crystal; space group; case; measured; theory; remark; result
Y2CoNi; P4/mmm, tetragonal; -; -; DFT-PBEsol; -; incompressibility 94 GPa
SrScS2; R-3m, rhombohedral; -; -; HISS; -; N(E) within ~0.4 eV of E_F 0.345 states/eV per atom
Mg2MoInO6; R3, rhombohedral; -; -; SCAN; -; highest spin moment of any atom 0.857 Bohr magnetons
Sc2CrCo3; R-3m, rhombohedral; -; -; SevenNet-l3i5 (machine-learned potential); -; E_form -0.33 eV/atom
Ti3VCrN5; R3m, rhombohedral; -; -; DFT-PBEsol; -; total magnetic moment per atom 0.20 μB/atom
Rb2MgMnF6; P4/mmm, tetragonal; +1.5% biaxial strain in (001), no Poisson relaxation; -; DFT-PBEsol; not the ground state; "highest spin moment of any atom 4.129 Bohr magnetons; E_strained − E_unstrained 2.992 meV atom⁻¹; ⟨σ_∥⟩ (tension positive) 2.271 GPa"
C8H12N4; P-1, triclinic; 1 GPa; -; PET-OMAD-S+D3(BJ) (machine-learned potential); -; lowest zone-center optical phonon frequency (negative if imaginary) 92.20 cm-1
Zr4Ir2Co; R-3m, rhombohedral; +2% (0001) biaxial strain; -; DFT-PBEsol; -; "length of lattice vector a 4.626 Å; lattice parameter c 21.55 Å; mass per unit volume 10.08 g/cm3; mean nearest-neighbour distance 2.710 Å; smallest first-neighbour distance of iridium 2.710 Å; d_max from Ir to its first coordination shell 2.837 Å"
Mo2In2C; P63/mmc, hexagonal; -; -; DFT-r2SCAN; -; N(E) within ~0.2 eV of E_F 0.469 states/eV per atom
Ag4SiCSe6; Pm; -; -; DFT-PBEsol; -; N(E) within ~0.4 eV of E_F 0.153 states/eV per atom
stannite copper zinc germanium selenide; -; uniaxially strained by +1% along [110]; unstrained Cu2ZnGeSe4 (phase not stated): band gap = 1.63 eV (direct); DFT-HSE06; -; calculated energy gap 0.84 eV
D022 NbPd3; I4/mmm; -; a = 3.895, c = 7.913 Å (D022); DFT-r2SCAN; -; "length of lattice vector a 3.905 Å; lattice parameter c 8.028 Å; mass per unit volume 11.18 g/cm3; mean nearest-neighbour distance 2.761 Å; smallest first-neighbour distance of palladium 2.761 Å; d_max from Pd to its first coordination shell 2.800 Å"
Sc5C3N; P63mc, hexagonal; -; -; DFT-r2SCAN; -; V/N 15.7 Å³/atom
Ga2Al4N5As; Cm; -; -; r2SCAN+D3(BJ); doubtful: it includes the strain energy of another functional's geometry; E_form -1.05 eV/atom
KAu2P; I-42d, tetragonal; -; -; DFT-PBEsol; -; lowest zone-center optical phonon frequency (negative if imaginary) 27.45 cm-1
C17H13F3O5S; P-1, triclinic; 0.5 GPa; -; r2SCAN+D3(BJ); -; lowest zone-center optical phonon frequency (negative if imaginary) 32.17 cm-1
InBP2; P3m1, trigonal; -0.75% (0001) biaxial strain; -; SCAN+rVV10; -; N(E) within ~0.2 eV of E_F 0.112 states/eV per atom
GaAl2Se3; C2/m; -; -; r2SCAN-L; -; calculated lowest direct bandgap 2.173 eV
carbon dioxide-III; Cmce, orthorhombic; 2 GPa; CO2 (Pa-3) at ambient pressure: volume = 14.82 Å³/atom (150 K, diffraction); HSE06+D3; -; V/N 12.9 Å³/atom
Ce2Ir3PdSi4; P-4m2, tetragonal; 10 GPa; -; DFT-PBEsol; -; V/N 16.0 Å³/atom
Sr2ZrNbO6; C2/m, monoclinic; -; -; DFT-r2SCAN; -; E_form -3.31 eV/atom
Zr3NbTa6Si8; P1, triclinic; -; -; DFT-PBEsol; -; N(E) within ~0.4 eV of E_F 0.420 states/eV per atom
NbRuAl; Amm2, orthorhombic; -; -; PET-MAD-S 1.6 (machine-learned potential); -; V/N 15.5 Å³/atom
2H-copper aluminum oxide; P63/mmc, hexagonal; -; -; vdW-DF-C09; -; conduction-band effective mass 0.66 mₑ
MgCd2Zn3Te6; Cm, monoclinic; -; -; DFT-PBEsol; -; direction-averaged hole mass m_h (harmonic mean) 0.205 mₑ
CsRb2ReO4; I-4, tetragonal; -; -; PET-OMat-S (machine-learned potential); -; lowest zone-center optical phonon frequency (negative if imaginary) 24.95 cm-1
CaAuGa6; P4/mmm, tetragonal; 15 GPa; -; DFT-r2SCAN; -; "length of lattice vector a 4.042 Å; lattice parameter c 8.177 Å; mass per unit volume 8.148 g/cm3; mean nearest-neighbour distance 2.511 Å; smallest first-neighbour distance of calcium 3.084 Å; d_max from Ca to its first coordination shell 3.261 Å"
Na9NTe3; Pm-3m, cubic; -; -; DFT-PBEsol; -; incompressibility 25 GPa
Cs2Ag2ZrSe4; C2, monoclinic; -; -; PET-MAD-S 1.6+D3(BJ) (machine-learned potential); -; "arithmetic mean of the Voigt and Reuss shear moduli 11.43 GPa; E_Hill 29.45 GPa; Γ-point frequency of the computational cell's topmost phonon branch 294.1 cm-1; E_rel (reference: C222 ordering, 100% unlike pairs) 114.7 meV atom⁻¹; ν_H 0.288; polycrystalline longitudinal sound velocity 2.700 km/s"
Sc2FeGa4Sn2; I4/mmm, tetragonal; -0.75% (001) biaxial strain; -; MACE-MPA-0 (machine-learned potential); -; "E_strained − E_unstrained 0.874 meV atom⁻¹; ⟨σ_∥⟩ (tension positive) -0.991 GPa"
Ca2CuInO3S; P4/nmm, tetragonal; at the lattice parameters of Sr2CuInO3S; -; DFT-PBEsol; -; 50th-percentile optical transition energy 4.662 eV
PtPd3; Cmmm; -; -; DFT-r2SCAN; -; "transverse elastic wave velocity in the polycrystal 1.899 km/s; Debye temperature Θ_D from the average sound velocity 259.1 K"